First-principles data

γ-gallium(II) selenide (+0.8% uniaxial strain along [1-100]) was studied in rev-vdW-DF2, where its cell volume per atom equals 25 Å³ per atom. In experiments on unstrained GaSe (P63/mmc), the volume is 24.24 Å³/atom (diffraction).
Within r²SCAN+D3(BJ)-ATM, monoclinic C22H18N4O6S2 in P2_1/c (+0.5% uniaxial strain along [100]) is found to have a cell volume per atom of 10 Å³ per atom. As measured, unstrained C22H18N4O6S2 (P21/c) has a volume of 9.99 Å³/atom (123 K, diffraction).
Within r²SCAN+rVV10, rhombohedral Co3AgPt2Sb6 in R-3 is found to have a cell volume per atom of 19 Å³ per atom.
Au6InSn in Cmmm was studied in r2SCAN, where its cell volume per atom equals 19 Å³ per atom.